Measurements on undoped Sb2Te3 (R-3m) find a band gap of 0.3 eV (300 K). At the DFT-HSE06 level, a copper-on-antimony substitution (CuSb) in tellurantimony (antimony telluride) (7.14% Cu substitution) shows a computed widest gap near the Fermi level of 0.649 eV.
According to DFT-HSE06, a neutral tellurium vacancy (VTe) in tetragonal Zn2GeTe4 in No. 121 (35-atom supercell) has a computed widest gap near the Fermi level of 1.273 eV and a computed gap between filled and empty levels of 1.273 eV.
At the DFT-HSE06 level, a neutral scandium vacancy (VSc) in orthorhombic SrScAgSSe2 in No. 63 (36-atom supercell) shows a computed widest gap near the Fermi level of 1.049 eV and a computed gap between filled and empty levels of 0.000 eV.
When undoped NiMoO4 (P2/c) is measured, the band gap is 1.7 eV (polycrystal, 295 K, optical reflectance edge). According to DFT-r2SCAN, a niobium-on-molybdenum substitution (NbMo) in wolframite-type nickel molybdate in No. 13 (1 in every 4 substituted) has a computed widest gap near the Fermi level of 0.936 eV and a computed gap between filled and empty levels of 0.000 eV.